Computed values

When FeB2 (P6/mmm) is measured, the volume is 8.12 Å³/atom (diffraction).
Q: What does LDA give for iron diboride [P6/mmm] (remark: doubtful)?
A: The mean atomic volume is 6.8 Å³ per atom.

Task: estimate the Stillinger-Weber (force field) result for ordered ZnS0.25Se0.75 [P3m1] (1.5 GPa).
Answer: min. optical phonon freq. at Γ (imag. as negative) 56.68 1/cm

Q: What does SevenNet-0 (machine-learned potential) give for Sc6Bi3TeSe2 [C2/m]?
A: The formation enthalpy is -1.17 eV/atom.

Q: What does LDA give for RhPdZnGa [P4mm]?
A: The mean atomic volume is 13.2 Å³ per atom.

Q: What does r2SCAN give for Sr4Te3 [R-3m]?
A: The cell parameter a is 4.674 Å, the lattice parameter c is 46.04 Å, the calculated density is 4.194 g/cc, the average nearest-neighbor distance ⟨dNN⟩ is 3.333 Å, the shortest center-to-vertex distance in the Te coordination polyhedron is 3.328 Å and the largest Te–ligand distance in the first coordination shell is 3.345 Å.

Task: estimate the r2SCAN result for FeSeS [Pmn2_1] (shear strain of +2.25% between the [010] and [001] directions).
Answer: E_strain 3.047 meV/atom and shear stress component 2.905 GPa

When unstrained Al4C3 (R-3m) is measured, the volume is 11.42 Å³/atom (diffraction).
Q: What does r2SCAN give for rhombohedral aluminum carbide [R-3m] (-1% [1-100] uniaxial strain)?
A: The mean atomic volume is 11.4 Å³ per atom.

Task: estimate the r2SCAN result for SnPb3Cl8 [Cm].
Answer: average electron effective mass 0.65 m0

Q: What does r2SCAN give for KCoSe2 [R3m]?
A: The mean atomic volume is 21.3 Å³ per atom.

Q: What does optB88-vdW give for ordered NiTe0.25S0.75 [Pm]?
A: The calculated band gap is 0.00 eV.

Task: estimate the r2SCAN result for Hf3BN2 [Immm] (ε_biax = -1.5% in the (001) plane).
Answer: mean atomic volume 12.1 Å³ per atom

Task: estimate the PET-OMAD-S (machine-learned potential) result for Cs2Sr2PAs [P4mm].
Answer: c44 4.00 GPa, Hill-averaged Poisson ratio 0.311, vL (polycrystal) 2.780 km/s, S-wave velocity of the polycrystalline material 1.457 km/s and θD from elastic constants 143.6 K